Q: What does r²SCAN+D4 give for Ga2SeTeS in Cc (remark: doubtful: it includes the strain energy of another functional's geometry)?
A: The formation enthalpy is -0.62 eV atom⁻¹.

Task: estimate the DFT-r2SCAN result for In4Ga2AsP3Sb2 in P1 (remark: doubtful: the gap is so narrow that the bands may be inverted).
Answer: mh* (harmonic average over directions) 0.067 mₑ

Task: estimate the DFT-r2SCAN result for TiZrC in P3m1.
Answer: lowest zone-center optical phonon frequency (negative if imaginary) 210.8 cm⁻¹, phonon resistivity ρph perpendicular to c at T = 300 K 21.76 μΩ cm, phonon-limited resistivity along the c axis at 300 K 50.16 μΩ cm, electron-phonon mass enhancement parameter λ 0.276 and conduction-electron mean free path at 300 K 6.604 nm

Task: estimate the DFT-r2SCAN result for BeO2 in Pa-3 (remark: without LO-TO splitting).
Answer: highest-frequency Γ mode without LO–TO splitting 964 cm⁻¹

Task: estimate the DFT-PBEsol result for CaSrMgMoO6 in F-43m.
Answer: formation enthalpy -2.67 eV atom⁻¹

Q: What does DFT-r2SCAN give for BaIrF6 in R-3m (biaxial ε∥ = -0.75%, (11-20) plane)?
A: The net spin moment is 0.12 Bohr magnetons per atom.

Q: What does evGW@r²SCAN give for BaLaI5 in C2/c?
A: The computed energy gap is 4.70 eV.

Q: What does DFT-PBEsol give for CsK2As in Fm-3m?
A: The lowest zone-center optical phonon frequency (negative if imaginary) is 52.82 cm⁻¹.

Task: estimate the GAM result for RbBaP in P6_3/mmc.
Answer: elastic stiffness coefficient c13 15.58 GPa, elastic stiffness coefficient c33 26.66 GPa, elastic stiffness coefficient c44 23.14 GPa, Voigt-Reuss-Hill Poisson ratio ν_VRH 0.255, polycrystalline P-wave velocity 3.226 km/s and polycrystalline transverse sound velocity 1.850 km/s

Q: What does DFT-r2SCAN give for Ag3AsSe4 in P-43m (-2.4% biaxial strain in the (111) plane)?
A: The lowest zone-center optical phonon frequency (negative if imaginary) is -27.67 cm⁻¹.

Task: estimate the DFT-PBEsol result for Ta2Nb2C3 in R3m.
Answer: formation enthalpy -0.62 eV atom⁻¹

Q: What does DFT-PBEsol give for K2NaRhH6 in P-3m1?
A: The one-third of the trace of the high-frequency dielectric tensor is 2.870, the directionally averaged long-wavelength refractive index is 1.694 and the ne − no is -0.035.

Q: What does optB88-vdW give for Te in P3_121 (shear strain of +3% between the [0001] and [1-100] directions)?
A: The lowest zone-center optical phonon frequency (negative if imaginary) is 80.32 cm⁻¹.

Task: estimate the r²SCAN+rVV10+SOC result for Hg2GeSiSb4 in I-4.
Answer: formation enthalpy 0.09 eV atom⁻¹

Task: estimate the rev-vdW-DF2 result for BeTe in P-3m1.
Answer: mean atomic volume 23.4 A^3/atom

Task: estimate the DFT-PBEsol result for CdIn2SnO6 in R3 (under uniaxial strain of +1.5% in the [1-100] direction) (remark: without LO-TO splitting).
Answer: highest-frequency Γ mode without LO–TO splitting 593 cm⁻¹

Task: estimate the PET-OMat-S (machine-learned potential) result for MgZrPdCu in F-43m.
Answer: mean atomic volume 17.0 A^3/atom

Q: What does DFT-PBEsol give for BeHgS2 in Cm (biaxial ε∥ = +1.5%, (001) plane)?
A: The elastic strain energy is 2.750 meV per atom and the average of the two in-plane principal stresses (tension taken as positive) is 1.535 GPa.

Task: estimate the DFT-r2SCAN result for Sn2Mo2CGe3 in Pmm2 (remark: doubtful: it relaxed to a cell whose proportions differ from the given one's by over 8%).
Answer: mean atomic volume 20.9 A^3/atom

Task: estimate the DFT-PBEsol result for CsAsS2 in Cm.
Answer: formation enthalpy -0.55 eV atom⁻¹

Task: estimate the PET-OMat-S+D3(BJ) (machine-learned potential) result for AgAlTe2 in R-3m.
Answer: mean atomic volume 29.1 A^3/atom
In experiments on AgAlTe2 (I-42d), the volume is 29.31 Å³/atom (diffraction).

Task: estimate the HSE06+D3(BJ) result for C2H3AgClN in P2_1/m.
Answer: mean atomic volume 13.7 A^3/atom

Task: estimate the HSE12s result for Si2S3O in C2 (biaxial ε∥ = +2%, (010) plane) (remark: without LO-TO splitting).
Answer: highest-frequency Γ mode without LO–TO splitting 993 cm⁻¹

Q: What does SOGGA give for AgCu2Sn2 in P-6m2?
A: The mean atomic volume is 18.7 A^3/atom.